First-principles data

Q: What does PBE give for TaPt2Si (Pmc21) (+1.5% uniaxial strain along [001], other dimensions held)?
A: The density of states N(E) averaged over approximately EF ± 0.2 eV is 0.512 states/eV per atom, the strain energy per atom is 1.988 meV per atom and the tension-positive uniaxial stress is 2.479 GPa.

Q: What does MS2 give for η-diiron carbide (spins alternating (001) planes)?
A: The density of states N(E) averaged over approximately EF ± 0.2 eV is 0.396 states/eV per atom and the largest local spin magnetic moment μ_spin is 1.695 μ_B.

Q: What does r2SCAN give for In2NP (P3m1) (+0.8% biaxial strain in the (10-10) plane)?
A: The density of states N(E) averaged over approximately EF ± 0.2 eV is 0.100 states/eV per atom, the strain energy per atom is 1.177 meV per atom and the half-trace of the in-plane stress tensor (compression negative) is 1.230 GPa.

Q: What does PBEsol give for Co2MnGe (Fm-3m)?
A: The density of states N(E) averaged over approximately EF ± 0.2 eV is 0.318 states/eV per atom, the mean Fermi velocity ⟨vF⟩ is 5.073 10⁵ m/s, the spin polarization around the Fermi energy is 97.49 % and the largest local spin magnetic moment μ_spin is 2.903 μ_B.
Experimentally, Co2MnGe (Fm-3m) has an ordered moment of 3.25 μB (for Mn, XMCD).

Task: estimate the PBEsol result for PdRuGe2 (Pmc21).
Answer: density of states N(E) averaged over approximately EF ± 0.2 eV 0.186 states/eV per atom

Q: What does vdW-DF give for Ni3Cu3Sn2 (Pmm2) (+3% biaxial strain in the (100) plane, other dimensions held)?
A: The density of states N(E) averaged over approximately EF ± 0.2 eV is 0.571 states/eV per atom.

Task: estimate the PW91 result for ordered Hf0.75Zr0.25N (Pm-3m).
Answer: density of states N(E) averaged over approximately EF ± 0.2 eV 0.321 states/eV per atom

Q: What does vdW-DF-cx give for NbPBr (P-6m2) (remark: doubtful)?
A: The density of states N(E) averaged over approximately EF ± 0.2 eV is 0.426 states/eV per atom.

Task: estimate the LDA result for nickel.
Answer: density of states N(E) averaged over approximately EF ± 0.2 eV 1.616 states/eV per atom, mean Fermi velocity ⟨vF⟩ 2.949 10⁵ m/s, spin polarization around the Fermi energy -79.25 % and largest local spin magnetic moment μ_spin 0.619 μ_B
Measurements on it find an ordered moment of 0.62 μB (for Ni, neutron scattering).

Task: estimate the LDA result for In2CdGeO6 (P-6m2).
Answer: density of states N(E) averaged over approximately EF ± 0.2 eV 0.088 states/eV per atom

Task: estimate the PBEsol result for NiCu (Pm-3m) (remark: doubtful).
Answer: density of states N(E) averaged over approximately EF ± 0.2 eV 1.215 states/eV per atom and spin polarization around the Fermi energy -45.83 %

Q: What does PBE give for InAgAuPd (F-43m) (-0.75% biaxial strain in the (111) plane)?
A: The density of states N(E) averaged over approximately EF ± 0.2 eV is 0.304 states/eV per atom and the mean Fermi velocity ⟨vF⟩ is 12.07 10⁵ m/s.

Task: estimate the revPBE result for Pt2NiRu (P4/mmm) (on the lattice of RuNiCu2).
Answer: density of states N(E) averaged over approximately EF ± 0.2 eV 1.183 states/eV per atom, mean Fermi velocity ⟨vF⟩ 3.707 10⁵ m/s and largest local spin magnetic moment μ_spin 0.000 μ_B

Task: estimate the PBE result for AgBSi (P63/mmc).
Answer: density of states N(E) averaged over approximately EF ± 0.2 eV 0.146 states/eV per atom

Task: estimate the r2SCAN result for tantalum(IV) carbide (P63/mmc).
Answer: density of states N(E) averaged over approximately EF ± 0.2 eV 0.399 states/eV per atom and mean Fermi velocity ⟨vF⟩ 6.633 10⁵ m/s

Task: estimate the SCAN result for RuIr (R-3m) (on the lattice of RuNi).
Answer: density of states N(E) averaged over approximately EF ± 0.2 eV 0.682 states/eV per atom and mean Fermi velocity ⟨vF⟩ 8.747 10⁵ m/s

Q: What does PBEsol give for VBaSb2 (I4/mmm)?
A: The density of states N(E) averaged over approximately EF ± 0.2 eV is 0.702 states/eV per atom and the largest local spin magnetic moment μ_spin is 1.411 μ_B.

Q: What does PBEsol give for ordered WGe0.5Si1.5 (Amm2) (+1% uniaxial strain along [100]) (remark: doubtful: the k-mesh, or the interpolation on it, may be too coarse)?
A: The density of states N(E) averaged over approximately EF ± 0.2 eV is 0.123 states/eV per atom.

Task: estimate the PBEsol result for WTi (Pm-3m).
Answer: density of states N(E) averaged over approximately EF ± 0.2 eV 1.615 states/eV per atom and mean Fermi velocity ⟨vF⟩ 4.607 10⁵ m/s

Task: estimate the TPSS result for VSrP2 (I4/mmm).
Answer: density of states N(E) averaged over approximately EF ± 0.2 eV 0.580 states/eV per atom

Q: What does r2SCAN give for CoZr3Ni2Si3 (P3m1) (-3% biaxial strain in the (0001) plane)?
A: The density of states N(E) averaged over approximately EF ± 0.2 eV is 0.465 states/eV per atom, the strain energy per atom is 17.47 meV per atom and the half-trace of the in-plane stress tensor (compression negative) is -5.703 GPa.

Q: What does PBEsol give for VMoGe2Si2 (F222) (on the lattice of TiMoGe2Si2)?
A: The density of states N(E) averaged over approximately EF ± 0.2 eV is 0.589 states/eV per atom.

Q: What does r2SCAN give for Hg2SbCl (R3m)?
A: The density of states N(E) averaged over approximately EF ± 0.2 eV is 0.173 states/eV per atom and the mean Fermi velocity ⟨vF⟩ is 3.279 10⁵ m/s.

Task: estimate the SCAN result for TiWRu2N2 (P4mm).
Answer: density of states N(E) averaged over approximately EF ± 0.2 eV 0.666 states/eV per atom